{"formula": "ZrO2", "sg": "P42/nmc", "case": "+1.2% uniaxial strain along [110]", "lab value": "unstrained ZrO2 (P42/nmc): volume = 11.16 Å³/atom (diffraction)", "xc": "MACE-MPA-0 (machine-learned potential)", "volume [Å³ per atom]": 12}
{"formula": "GaAl₃P₄", "sg": "Pmm2, orthorhombic", "xc": "GGA-PBEsol", "volume [Å³ per atom]": 20}
{"formula": "KNa₃In₂Al₂", "sg": "P4̄m2, tetragonal", "case": "+0.5% [110] uniaxial strain", "xc": "GGA-PBEsol", "volume [Å³ per atom]": 24}
{"formula": "PbSrTi₂O₆", "sg": "P4mm, tetragonal", "xc": "MACE-MPA-0 (machine-learned potential)", "volume [Å³ per atom]": 13}